Formula, Symmetry, System, Method, Result, measured
Si-II, -, -, LDA, atomic volume 14.8 Å³ per atom, "Si (Fd-3m): volume = 20.02 Å³/atom (298 K, diffraction)"
orthorhombic Fe2CoNi5, Pmmm, -0.8% biaxial strain in the (100) plane, WC, calculated E_gap 0.00 eV, -